First-principles data

Hf4CN3 (R-3m, No. 166) / r2SCAN meta-GGA / volume: 12 Å³ per atom
ZnMoO4 (P-1) / r2SCAN meta-GGA / volume: 14 Å³ per atom [expt.: volume 14.27 Å³/atom (diffraction)]